Computed values

DFT (PBEsol) gives ScVZn2 [P4/mmm, tetragonal] (spin-restricted) a volume per atom of 15 Å^3/atom. PET-OMat-S (machine-learned potential) gives Cs2PbSnBr6 [P4/mmm, tetragonal] ((110) plane strained biaxially by -1.2%) a volume per atom of 42 Å^3/atom. DFT (r2SCAN) predicts that hcp aluminium has a volume per atom of 16 Å^3/atom. Experiment gives Al (Fm-3m) a volume of 16.60 Å³/atom (diffraction). DFT (PBE) gives BaZrAl4Ge4 [P2/m, monoclinic] ((001) plane strained biaxially by -0.5%) a volume per atom of 22 Å^3/atom.